Computed values

Fr2BiF6 (space group P-3m1) by r2SCAN => hole mass (in the ab plane) 14 m_e, hole mass (along c) 23 m_e
MgTe0.625Se0.375/ZnTe interface, (001) orientation, at the in-plane lattice constant of ZnTe by HSE06+SOC (remark: the hole barrier from the first layer into the second missed its lab check) => hole barrier from the first layer into the second -0.863 eV
PdFeYGe2 (space group I-4m2, no. 119) by r2SCAN+SOC => orbital moments (spins along c, Fe) 0.050 μB, orbital moments (spins along [1 −1 0], Fe) 0.076 μB
AuK5O2I2 (space group Pbam, no. 55) by r2SCAN+rVV10 => field gradient Vzz (Au) -55.0 ×10²¹ V/m², field gradient's asymmetry (Au) 0.12, quadrupole coupling size (Au) 727 MHz, highest NQR line (Au) 365 MHz
NpAg2KCl8 (space group P-1, no. 2) by r2SCAN+rVV10 shifted to the HSE06 gap => refractive index at long wavelengths 3.67
rhombohedral LaAlO3 (space group R-3c), Ca on La's site next to N on O's site by PBE0 (remark: the host may rearrange around Ca_La–N_O(+1)) => transition level above valence band (+2/+1) 1.82 eV, transition level above valence band (+1/-1) 2.11 eV
Ti3IrAl2N (space group Fd-3m) by r2SCAN => quadrupole coupling size (Ir) 149 MHz, highest NQR line (Ir) 74.3 MHz
P43212 ZnP2(001) on F-43m BN(100) by r2SCAN+rVV10 with HSE06 band edges => valence offset (film less substrate) 0.09 eV, conduction offset (film less substrate) -3.58 eV
CuAu-ordered InCuSe2, holes in the valence band by HSE06+SOC => Seebeck coefficient at 600 K (doping 1e+18 per cm³) 599 μV/K, Seebeck coefficient at 600 K (doping 1e+19 per cm³) 409 μV/K, Seebeck coefficient at 600 K (doping 1e+20 per cm³) 226 μV/K, Seebeck coefficient at 600 K (doping 1e+21 per cm³) 100 μV/K
BiHo2Na3O6 (space group C2/m, no. 12) by HSE06 (remark: 4f levels left out) => calculated band gap with spin-orbit coupling 3.97 eV, calculated least direct gap with spin-orbit coupling 4.00 eV
Cu3Li4RbF12 (space group Im-3, no. 204) by HSE06 => calculated band gap 0.5 eV
chalcopyrite SnBeP2, point defect Sn_i by r2SCAN with HSE06 band edges (remark: further charges may be stable) => transition level above valence band (+3/+2) 0.42 eV, transition level below conduction band (+3/+2) 1.22 eV, transition level above valence band (+2/0) 0.63 eV, transition level below conduction band (+2/0) 1.01 eV
CuSeCl (space group Cmce, no. 64) by r2SCAN+rVV10 shifted to the HSE06 gap => direct absorption at 589 nm 44 per μm
baddeleyite-type NbON (space group P2_1/c, no. 14), point defect Nb_i by r2SCAN with HSE06 band edges (remark: further charges may be stable) => transition level above valence band (+2/+1) 1.96 eV, transition level below conduction band (+2/+1) 0.81 eV
HgNa2O2 (space group I4/mmm, no. 139), point defect Hg_Na, under the most favorable growth conditions for the defect by r2SCAN with HSE06 band edges => formation energy with Fermi level at valence band top (charge +1) -0.89 eV
NpPb2LiTe4 (space group P2/m, no. 10) by r2SCAN+rVV10 => energy above hull 44 meV/atom
MgSe2O5 (space group Pbcn, no. 60), vanadium atom occupying a magnesium lattice site by r2SCAN with HSE06 band edges => transition level above valence band (+2/+1) 0.94 eV, transition level below conduction band (+2/+1) 3.45 eV, transition level above valence band (+1/0) 2.73 eV, transition level below conduction band (+1/0) 1.67 eV, transition level above valence band (0/-2) 3.41 eV, transition level below conduction band (0/-2) 0.99 eV
Zn6Pr2Ge3 (space group P-62m, no. 189), point defect V_Ge⁰, under germanium-rich conditions by r2SCAN (remark: ends as Zn on Ge's site, 4.8 Å from a vacancy of Zn) => defect formation energy 1.1 eV
BaIr2BP (space group I4mm) by r2SCAN => quadrupole coupling size (Ir) 299 MHz, highest NQR line (Ir) 165 MHz
Ca2N2S (space group C2/c, no. 15) by r2SCAN => rms displacement along one axis at 0 K (Ca) 0.053 Å, rms displacement along one axis at 0 K (N) 0.070 Å, rms displacement along one axis at 0 K (S) 0.052 Å
Sc2Se3O9 (space group P6_3/m, no. 176), for T = 300 K by r2SCAN => median free path (heat carriers) 11 nm, median lifetime (heat carriers) 5.9 ps
Zn2Sr2Sb2O (space group P6_3/mmc, no. 194), holes in the valence band by HSE06+SOC => highest power factor over relaxation time (300 K) 2.5 ×10¹⁰ W/(m K² s), highest power factor over relaxation time (600 K) 6.9 ×10¹⁰ W/(m K² s), highest power factor over relaxation time (900 K) 14 ×10¹⁰ W/(m K² s)
SrBOF3 (space group P2_1/c, no. 14) by r2SCAN => hole Frohlich coupling 16.3
In9Ir2 (space group P2_1/c, no. 14), Ir-193 Moessbauer spectrometry by r2SCAN => quadrupole splitting (Ir) 0.73 mm/s, field gradient Vzz (Ir) 4.52 ×10²¹ V/m², field gradient's asymmetry (Ir) 0.56
Pb(111) deposited on NaCl(110) (rock salt structure) by r2SCAN+rVV10 => spacing 3.20 Å
PdNa2C2 (space group P-3m1, no. 164), holes in the valence band by HSE06+SOC => Seebeck coefficient at 600 K (doping 1e+18 per cm³) 787 μV/K, Seebeck coefficient at 600 K (doping 1e+19 per cm³) 589 μV/K, Seebeck coefficient at 600 K (doping 1e+20 per cm³) 393 μV/K, Seebeck coefficient at 600 K (doping 1e+21 per cm³) 214 μV/K
In3BiSe (space group P21/m) by r2SCAN+rVV10 => field gradient Vzz (Bi) 25.5 ×10²¹ V/m², field gradient's asymmetry (Bi) 0.11, quadrupole coupling size (Bi) 260 MHz, highest NQR line (Bi) 43.4 MHz, field gradient Vzz (Se) 12.9 ×10²¹ V/m², field gradient's asymmetry (Se) 0.95
Rb8Br3Cl4 (space group C2/m, no. 12) by r2SCAN+rVV10 => electron density of states mass 0.71 m_e, effective density of conduction states at 300 K 1.5e+19 per cm³, distance to the next conduction band of its spin 0.99 eV, hole mass 3.5 m_e, hole density of states mass 3.5 m_e, effective density of valence states at 300 K 1.7e+20 per cm³
InTeS (space group P21/c) by r2SCAN+SOC (remark: The undoped crystal's own electrons and holes change the coefficient by 10 μV/K or more up to 10¹⁹ per cm³ at 300 K, up to 10²⁰ at 600 K and up to 10²⁰ at 900 K, and the second set's often at heavier doping and lower temperature too. Those values hang on the gap, and on giving electrons and holes the same relaxation time. r2SCAN usually makes a gap too narrow. HSE06 gives these bands a gap of 0.46 eV) => undoped Seebeck coefficient (300 K) 21 μV/K, undoped Seebeck coefficient (600 K) 29 μV/K, undoped Seebeck coefficient (900 K) 19 μV/K
α-GeTe by PBE => bulk modulus 32 GPa [experimental value: bulk modulus = 36.7 GPa (resonant ultrasound spectroscopy at room temperature)]
Ga6AuSr (space group P4/mmm, no. 123) by r2SCAN => field gradient Vzz (Au) 8.41 ×10²¹ V/m², field gradient's asymmetry (Au) 0.00
AlVO4 (space group I-4), Si on V's site, in the growth that favours it most by r2SCAN with HSE06 band edges (remark: further charges may be stable) => formation energy with Fermi level at valence band top (charge 0) 1.69 eV, formation energy with Fermi level at valence band top (charge -1) 4.08 eV